First-principles data

According to r²SCAN, a free-standing 2D crystal of tin monoxide has an ionisation energy of 5.69 eV.
According to rev-vdW-DF2, rhombohedral cadmium silicon phosphide (space group R3m) (in the PbSiP₂ lattice) has a N(E) within ~0.2 eV of EF of 0.462 states/eV per atom and an average vF of 3.463 10⁵ m/s.
At the GGA-PBE level, trigonal lanthanum silver oxysulfide (space group P3m1) (ε_biax = +1.6% in the (0001) plane, all other strains zero) shows a strain energy Es of 7.502 meV/atom and an average in-plane stress (σxx + σyy)/2 (tensile > 0) of 3.354 GPa.
According to r²SCAN, trigonal Mg₂Cd₄S₃Se₃ (space group P3m1) (under 6 GPa pressure) has an orientationally averaged effective hole mass (harmonic average) of 0.463 m0.
At the revTPSS level, Sn4Ge3C (space group P-43m) (remark: doubtful) shows a N(E) within ~0.2 eV of EF of 0.119 states/eV per atom.
At the GGA-PBE level, orthorhombic Ge₃Hf₃N₈ (space group Imm2) (remark: doubtful) shows an orientationally averaged effective hole mass (harmonic average) of 0.840 m0.
At the revPBE+U level, monoclinic Gd₂Ru₃Fe₃Si₄ (space group P2/m) shows a net spin moment of 1.52 μB/atom.
According to GGA-PBEsol, tetragonal LaSc (space group P4/mmm) (-1% (001) biaxial strain) has a N(E) within ~0.2 eV of EF of 1.080 states/eV per atom and an average vF of 3.915 10⁵ m/s.
At the r²SCAN level, orthorhombic GeSiO₄ (space group Pmma) shows a me* of 0.53 m0.
According to PET-OMat-S (machine-learned potential), rhombohedral YSc₃AlN₅ (space group R3m) has an arithmetic mean of the Voigt and Reuss shear moduli of 125.2 GPa, a VRH Young's modulus of 308.1 GPa, a second-order elastic constant C11 of 367.2 GPa, a second-order elastic constant C12 of 119.4 GPa, a second-order elastic constant C13 of 83.03 GPa and a second-order elastic constant C33 of 414.1 GPa.
At the PBE+U level, rutile nickel fluoride (+1.6% (001) biaxial strain) (remark: doubtful) shows an orientationally averaged effective hole mass (harmonic average) of 2.117 m0.
Measurements on Co4N (Pm-3m) find an ordered moment of 1.43 μB (film, for Co, 300 K, XMCD). At the GGA-PBEsol level, γ′-tetracobalt nitride (in the Mn₄N lattice) shows a second-order elastic constant C44 of 84.93 GPa, a maximum site-projected spin moment of 1.907 μ_B, a polycrystalline Poisson's ratio ν (Hill average) of 0.304, a polycrystalline longitudinal sound velocity of 6.749 km/s, a polycrystalline transverse sound velocity of 3.583 km/s and a Debye temperature from elastic constants of 552.6 K.
According to GGA-PBEsol, monoclinic LaSc₄InN₆ (space group C2/m) has a me* of 0.44 m0.
According to GGA-PBEsol, rhombohedral PtNi₃Ge₄ (space group R3) (in the PtNi₃Si₄ lattice) has a N(E) within ~0.2 eV of EF of 0.346 states/eV per atom.
At the WC level, rhombohedral Zn₂ScAl₃O₈ (space group R3̄m) shows an enthalpy of formation of -2.90 eV/atom.
At the GGA-PBEsol level, cubic MoAl₁₂ (space group Im3̄) ([110]–[001] shear strain: +2.25%) shows a N(E) within ~0.4 eV of EF of 0.321 states/eV per atom, a strain energy Es of 1.344 meV/atom and a stress in shear of 1.230 GPa.
According to r²SCAN, ZrSi2CGe2 (space group Imm2) (remark: doubtful: it includes the strain energy of another functional's geometry) has an enthalpy of formation of 0.07 eV/atom.
At the r²SCAN level, cubic Ba₂ZrTiO₆ (space group Fm3̄m) (remark: without LO-TO splitting) shows a highest phonon wavenumber at q = 0 (without LO–TO splitting) of 780 cm^-1.
According to GGA-PBE, hexagonal Mg₂Ag₃In₃ (space group P6̄m2) (-1.2% (0001) biaxial strain) has a unit-cell edge length a of 6.278 angstrom, a lattice constant c of 4.823 angstrom, a density of 7.229 g cm⁻³, an average distance from each atom to its closest neighbor of 3.003 angstrom, a minimum first-shell coordination distance d_min of Mg of 2.977 angstrom and a maximum first-shell Mg–neighbour separation r_max of 3.140 angstrom.
As measured, ZnTe (cubic, F-43m) has a Debye temperature of 225 K (single crystal). According to revPBE, hexagonal zinc telluride (space group P6₄22) has a Debye temperature from elastic constants of 201.4 K.
According to GGA-PBE, rhombohedral Bi₂AlFeO₆ (space group R3) (remark: doubtful) has an orientationally averaged effective hole mass (harmonic average) of 5.545 m0.
According to GGA-PBE, YNi2Ge (space group Pnma) has a cell volume per atom of 15.9 Å³/atom.
At the LDA level, SnAsBr (space group P3m1) shows a cell volume per atom of 26.4 Å³/atom.
At the LDA level, In2GaN3 (space group P3m1) shows a cell volume per atom of 13.8 Å³/atom.
At the GGA-PBEsol level, tetragonal CaHfAu₂Sn₄ (space group P4/mmm) shows a calculated band gap of 0.00 eV.
According to GGA-PBEsol, orthorhombic SnGeN₂ (space group Ima2) has a unit-cell edge length a of 5.632 angstrom, a unit-cell parameter b of 7.698 angstrom, a lattice constant c of 5.098 angstrom, a density of 6.591 g cm⁻³, an average distance from each atom to its closest neighbor of 1.961 angstrom and a minimum first-shell coordination distance d_min of Sn of 2.249 angstrom.
According to GGA-PBEsol, a free-standing 2D crystal of HfMoS₄ (both in-plane lattice constants changed by +1.5%) has an average distance from each atom to its closest neighbor of 2.447 angstrom, a geometric thickness (center to center of the outermost atoms) of 3.127 angstrom, a minimum first-shell coordination distance d_min of S of 2.420 angstrom and a maximum first-shell S–neighbour separation r_max of 2.585 angstrom.
According to GW (G₀W₀@PBE), rhombohedral magnesium iodide (space group R3̄m) (-2.4% (0001) biaxial strain) has a calculated minimum direct band gap of 5.293 eV.
As measured, GaN (P63mc) has a volume of 11.52 Å³/atom (diffraction). At the PBE+D3(BJ) level, gallium nitride shows a cell volume per atom of 11.5 Å³/atom.
According to PW91, tetragonal Pb₂CGe (space group P4̄m2) (remark: doubtful: it includes the strain energy of another functional's geometry) has an enthalpy of formation of 0.98 eV/atom.
According to PBE+D3(BJ), orthorhombic SbBiCl₄I₄ (space group Pmmm) has a N(E) within ~0.2 eV of EF of 0.628 states/eV per atom.
Experimentally, Pt (Fm-3m) at ambient pressure has a volume of 15.09 Å³/atom (diffraction). At the GFN1-xTB (tight binding) level, platinum (under 3 GPa pressure) shows a cell volume per atom of 17.0 Å³/atom.